Calculated properties

Crystal; Space group; System; Functional; Volume per atom [Å3/atom]; experiment
Zn₂MgS₃; P6₃mc; -; r²SCAN; 20.6; -
Cd₄Te₃Se; Amm2; -; PBEsol; 34.3; -
ScHfIrAg; F-43m; -; PBEsol; 17.8; -
D022 vanadium trialuminide; -; +1.6% [100] uniaxial strain; MACE-MPA-0 (machine-learned potential); 14.3; -
SnS₂ (tin disulfide); R3̄m; -; rev-vdW-DF2; 23.2; -
W₂BiCuO₈; P1; under biaxial strain of -0.5% in the (001) plane; PBEsol; 13.2; unstrained W2BiCuO8 (P1): volume = 13.12 Å³/atom (diffraction)
Mg3BeO4; Cm; -; PBEsol; 10.5; -
MgCa₂N₂; C2/m; under biaxial strain of +0.5% in the (001) plane; r2SCAN+D3(BJ)-ATM; 17.2; -